Task: estimate the DFT-PBE result for the Al-Sn compound AlSn (#187) (-1.5% axial strain in the [0001] direction) (remark: without LO-TO splitting).
Answer: ω$_{max}$(Γ) 225 cm^-1

Experimentally, CaH2O2 (P-3m1) has a highest zone-centre phonon of 3637 cm⁻¹ (portlandite, powder, FTIR).
Q: What does PBE+D3(BJ) give for portlandite CaH$_2$O$_2$ (remark: without LO-TO splitting)?
A: The ω$_{max}$(Γ) is 3720 cm^-1.